{"formula": "magnesium scandium sulfide thiospinel", "case": "(001) biaxial strain, ε = +3%", "xc": "PBE", "calculated bandgap [eV]": 1.51, "expt.": "unstrained MgSc2S4 (Fd-3m): band gap 3.0 eV (powder, 300 K, optical)"}